Calculated properties

Q: What does BLYP give for Sr5Nb4O15 in P-3c1?
A: The cell volume per atom is 14.1 Å3/atom.
In the lab, it shows a volume of 13.30 Å³/atom (293 K, diffraction).

Q: What does rev-vdW-DF2 give for hexagonal CaZnOS in P6_3mc, #186?
A: The cell volume per atom is 17.3 Å3/atom.

Q: What does B3LYP give for B33 HfPt in Cmcm?
A: The cell volume per atom is 19.3 Å3/atom.
Measurements on HfPt (Pm-3m) find a volume of 16.85 Å³/atom (diffraction).

Q: What does rVV10 give for cubanite (CuFe2S3)?
A: The cell volume per atom is 18.2 Å3/atom.
As measured, it has a volume of 18.68 Å³/atom (diffraction).

Q: What does optB86b-vdW give for NaB15 in Imma?
A: The cell volume per atom is 7.9 Å3/atom.
Experiment gives it a volume of 7.92 Å³/atom (diffraction).

Q: What does PBE+U give for α-Mn2O3 in Pbca, #61?
A: The cell volume per atom is 11.1 Å3/atom.
In experiments on it, the volume is 10.43 Å³/atom (diffraction).

Task: estimate the r2SCAN+D3 result for trirutile NiTa2O6.
Answer: cell volume per atom 11.2 Å3/atom
In the lab, NiTa2O6 (P42/mnm) shows a volume of 11.33 Å³/atom (diffraction).

Task: estimate the vdW-DF3-opt2 result for zeta-Fe2N-type V2C.
Answer: cell volume per atom 10.8 Å3/atom
In experiments on it, the volume is 10.99 Å³/atom (diffraction).

Task: estimate the HSEsol result for triclinic K2B4O7 in P-1, #2.
Answer: cell volume per atom 11.8 Å3/atom
In the lab, it shows a volume of 11.92 Å³/atom (diffraction).

Q: What does RPBE give for EuVO4 in I41/amd?
A: The cell volume per atom is 14.9 Å3/atom.

Task: estimate the r2SCAN-L result for B2 HfRu in Pm-3m.
Answer: cell volume per atom 17.0 Å3/atom
In the lab, HfRu (Pm-3m) shows a volume of 16.77 Å³/atom (diffraction).

Task: estimate the r2SCAN+U result for orthorhombic NiSO4 in Cmcm, #63.
Answer: cell volume per atom 10.7 Å3/atom
In experiments on it, the volume is 10.68 Å³/atom (diffraction).

Task: estimate the DFT-PBE result for tetragonal vanadium germanide V5Ge3 in I4/mcm, #140.
Answer: cell volume per atom 13.9 Å3/atom
Experimentally, V5Ge3 (P63/mcm) has a volume of 14.23 Å³/atom (diffraction).

Q: What does revPBE give for triclinic WOF4 in P-1, #2 (remark: it relaxed far from the starting structure)?
A: The cell volume per atom is 28.3 Å3/atom.
When WOF4 (C2/m) is measured, the volume is 14.86 Å³/atom (diffraction).

Task: estimate the vdW-DF2 result for C15 TaCo2.
Answer: cell volume per atom 13.5 Å3/atom
As measured, it has a volume of 12.59 Å³/atom (diffraction).

Q: What does BEEF-vdW give for cubic Cd4As2Br3 in Pa-3, #205?
A: The cell volume per atom is 31.0 Å3/atom.
As measured, it has a volume of 27.95 Å³/atom (150 K, diffraction).

Q: What does MS2 give for orthorhombic Sr2SnS3F2 in Pnma, #62?
A: The cell volume per atom is 20.9 Å3/atom.
In experiments on it, the volume is 20.79 Å³/atom (diffraction).

Q: What does DFT-PBE give for ceria (CeO2) in Fm-3m, #225?
A: The cell volume per atom is 13.6 Å3/atom.
In the lab, it shows a volume of 13.19 Å³/atom (295 K, diffraction).

Task: estimate the vdW-DF2 result for rock-salt NbC in Fm-3m, #225.
Answer: cell volume per atom 11.9 Å3/atom
In the lab, it shows a volume of 11.16 Å³/atom (diffraction).

Task: estimate the AM05 result for fluorite-type LaH2 in Fm-3m, #225.
Answer: cell volume per atom 14.7 Å3/atom
Experiment gives LaH2 (Fm-3m) a volume of 15.17 Å³/atom (diffraction).

Task: estimate the r2SCAN+D4 result for monoclinic KZn4(BO3)3 in P2/c, #13.
Answer: cell volume per atom 12.4 Å3/atom
Experimentally, it has a volume of 12.70 Å³/atom (diffraction).

Q: What does r2SCAN+D4 give for alpha-Ta2C in P-3m1?
A: The cell volume per atom is 13.8 Å3/atom.
When it is measured, the volume is 13.77 Å³/atom (293 K, diffraction).

Q: What does r2SCAN0 give for MnBr2 in P-3m1?
A: The cell volume per atom is 28.4 Å3/atom.

Q: What does RPBE give for cubic lutetium oxide Lu2O3 in Ia-3, #206?
A: The cell volume per atom is 14.6 Å3/atom.
In the lab, it shows a volume of 14.04 Å³/atom (diffraction).